Simulation summary

crystal, symmetry, case, functional, remark, result, experiment
CsDyCdTe3, #63, -, hybrid DFT (HSE06), 4f levels left out, calculated band gap 2.2 eV, -
bixbyite indium oxide, #206, -, DFT (r2SCAN), -, energy of formation -1.9 eV/atom, "formation enthalpy -930.9 kJ/mol, or -1.93 eV/atom (298 K)"
Re2N, #194, -, DFT (r2SCAN), -, bulk modulus 420 GPa, "bulk modulus 401 GPa (powder, experimental bulk modulus from cited work)"
GaGeO3, #162, -, Boltzmann equation in the hybrid HSE06, -, "share of the lattice thermal conductivity that is tunnelling between modes at 300 K by the Boltzmann equation in HSE06 1.62 %; ratio of the best direction's lattice thermal conductivity to the worst's at 300 K by the Boltzmann equation in HSE06 1.42; lattice thermal conductivity in HSE06 at 300 K in the worst direction 20.26 W/(m K); mean width of the phonons, as a share of their frequency, at 300 K by the Boltzmann equation in HSE06 1.29 %; mean lattice thermal conductivity at 300 K by the Boltzmann equation in HSE06 25.89 W/(m K)", -
ZrMnFe, #38, "j: 1.1, double counting: fixed, bands: r2scan, kelvin: 600, wavelength: 5000", "r²SCAN+DMFT at 600 K with J = 1.1 eV and a fixed double counting, paramagnetic, from the conductivity under 0.5 eV", -, plasma energy of the conductivity under 0.5 eV by DMFT 4.02 eV, -
Sc3Hf4N8, C2/m, -, anisotropic Eliashberg theory in r²SCAN, -, superconducting temperature by anisotropic Eliashberg theory in r2SCAN 0.7 K, -
Ge5Te6, #6, -, HSE06+D3, -, calculated band gap 0.0 eV, -
L10 MnGa, #123, -, vdW-DF-cx, -, largest atomic moment 2.46 μB; magnetisation 1.10 T; size of the spin polarisation at Fermi level 24 %; lead of parallel spins over the best other order 38 meV per magnetic atom, "MnGa (L1_0, P4/mmm): saturation magnetisation 0.78 T"
AgAlSeS, Cc, (20-1) surface, r²SCAN+rVV10, -, surface energy 0.6 J/m2, -
In2TeS4, #87, -, DFT (r2SCAN), -, electronic permittivity by r2SCAN 7.31, -
TcSi, #198, -, DFT (r2SCAN), -, net moment 0.0 μB/atom, -
ScSnH, Pnma, -, DFT (r2SCAN), -, shear modulus 28 GPa; Young's modulus 73 GPa, -
LuHgIn, #189, -, "Meep, on r²SCAN", -, wire-grid extinction ratio at 365 nm 31.8 dB; wire-grid transmittance at 365 nm 70 %, -
Li2NiGa, #216, compare: mixture, RPBE, -, volume in RPBE 13.27 Å³ per atom; formation energy in RPBE -0.269 eV per atom, -
MgZr3Co8, #160, -, DFT (r2SCAN), -, energy of formation -0.2 eV/atom, -
CrTi2O5, #2, -, Boltzmann equation in r²SCAN+U, without scattering by spins, ratio of the best direction's lattice thermal conductivity to the worst's at 600 K by the Boltzmann equation in r2SCAN+U 1.19; lattice thermal conductivity in its worst direction at 600 K by the Boltzmann equation in r2SCAN+U 6.19 W/(m K); mean lattice thermal conductivity in r2SCAN+U at 600 K 6.71 W/(m K), -
Y4GaGe3, #25, -, DFT (r2SCAN), -, density 5.81 g/cm³; energy above competing phases 10 meV/atom; cohesive energy 4.81 eV/atom; states at Fermi level 0.52 per eV per atom, -
PbGe2O6, P-31m, temperature: 300, Boltzmann equation in the hybrid HSE06, -, "mean lattice thermal conductivity at 300 K by the Boltzmann equation in HSE06 19.42 W/(m K); lattice thermal conductivity in its worst direction at 300 K by the Boltzmann equation in HSE06 18.71 W/(m K); ratio of the best direction's lattice thermal conductivity to the worst's at 300 K by the Boltzmann equation in HSE06 1.06; mean width of the phonons, as a share of their frequency, at 300 K by the Boltzmann equation in HSE06 1.02 %", -
orthorhombic indium monosulfide, #58, temperature: 300, DFT-PBEsol, -, lattice thermal conductivity in its best direction at 300 K by the Boltzmann equation in PBEsol 6.38 W/(m K); mean lattice thermal conductivity with one isotope of each element at 300 K by the Boltzmann equation in PBEsol 4.37 W/(m K); share of the heat-carrying phonons' scattering that is by four-phonon collisions at 300 K by the Boltzmann equation in PBEsol 8.6 %; free path beyond which half of the heat is carried at 300 K by the Boltzmann equation in PBEsol 66.5 nm; lattice thermal conductivity along a at 300 K by the Boltzmann equation in PBEsol 2.50 W/(m K); lattice thermal conductivity along b at 300 K by the Boltzmann equation in PBEsol 4.19 W/(m K), -
AgZn2InTe4, #82, -, r²SCAN+rVV10, -, volume 31 Å³/atom, -
CaPt2Au4, #139, -, "Ziman's formula (on r²SCAN's electron-phonon coupling, with PBEsol's spin-orbit correction)", -, "rise of the phonon-limited resistivity with temperature at 300 K in r2SCAN, with any correction for spin-orbit coupling 0.341 % per K", -
Cd5TeS4, I-4, "temperature: 600, bands: hse06, carriers: electrons, doping: 19", strained cells' stresses (r²SCAN+rVV10), -, "longitudinal modulus, as AMSET was given it 79 GPa", -
ordered Mg0.2Zn0.8O, #156, -, hybrid DFT (HSE06), -, calculated least direct gap 2.73 eV, "Mg0.2Zn0.8O (alloy, Fm-3m): smallest direct gap 4.73 eV (film, abstract says band gap)"
penroseite (nickel diselenide), -, "gap: own, wavelength: 365, period: 100, width: 30, height: 150", "r²SCAN, with independent particles", -, film's refractive index n at 365 nm 2.77; film's extinction coefficient k at 365 nm 1.95, -